1. monoclinic K2Na5AgSe4 (Cm): GGA-PBE electron effective mass m* 0.19 m_0
2. monoclinic Ti6CN5(010) surface (C2/m), thickness t = 13.6 Å: r²SCAN computed electronic band gap 0.00 eV
3. orthorhombic aluminum hydride(010) surface (Pnnm), thickness t = 3.7 Å: GGA-PBE surface formation energy 0.43 J/m²
4. triclinic HfWO4(100) surface (P-1), thickness t = 10.0 Å: PET-OMAD-S (machine-learned potential) surface formation energy 1.82 J/m²
5. boron nitride, atomically thin sheet: LDA electron affinity (EA) 1.62 eV
6. tetragonal NaMnP(100) surface (P4/nmm), thickness t = 5.6 Å: GGA-PBE density of states within about 0.2 eV of the Fermi energy 0.545 states/eV per atom, spin polarisation in the vicinity of the Fermi level -46.35 %, maximum local spin moment 2.863 Bohr magnetons
7. monoclinic HfZr3Se4S4 (C2): LDA enthalpy of formation -1.39 eV/atom
8. trigonal Si2GeC (P3m1): LDA (remark: doubtful: the cell and its end members may not have kept one structure) energy relative to the composition-weighted average of SiC and SiGe in their P63mc forms 466.1 meV per atom
9. rhombohedral InGaN2 (R-3m): LAK computed electronic band gap 1.51 eV; vs experiment: In0.5Ga0.5N (alloy, wurtzite, P63mc): band gap = 1.75 eV (film, 295 K, optical absorption)
10. orthorhombic WMo2(001) surface (Fmmm), thickness t = 6.7 Å: GGA-PBE (remark: doubtful: it includes the strain energy of another functional's geometry) surface formation energy 3.05 J/m²
11. monoclinic CoNiBr4 (C2/m), atomically thin sheet, 2 layers thick: AM05 workfunction 5.64 eV
12. WMoO6 (P4mm): GGA-PBE cell parameter a 5.324 angstrom, lattice parameter c 4.078 angstrom